According to LAK, AlB2-type CrB₂ has an elastic stiffness c33 of 408 GPa, an elastic stiffness c44 of 176 GPa and an elastic stiffness c66 of 268 GPa. In experiments on CrB2 (P6/mmm), the C33 is 343.3 GPa (single crystal, 300 K, rectangular parallelepiped resonance), the C44 is 143.1 GPa (single crystal, 300 K, rectangular parallelepiped resonance) and the C66 is 233.2 GPa (single crystal, 300 K, rectangular parallelepiped resonance).
According to HSE06, thenardite (Na₂SO₄) (Fddd, no. 70) (r2SCAN-optimized structure) (remark: on the structure from r²SCAN, of the electrons alone, at long wavelengths) has a RI of 1.47 and a double refraction of 0.0146. As measured, Na2SO4 (Fddd) has a refractive index of 1.48 (thenardite, at 589 nm, mean index) and a size of the birefringence of 0.015 (thenardite, single crystal, at 589 nm).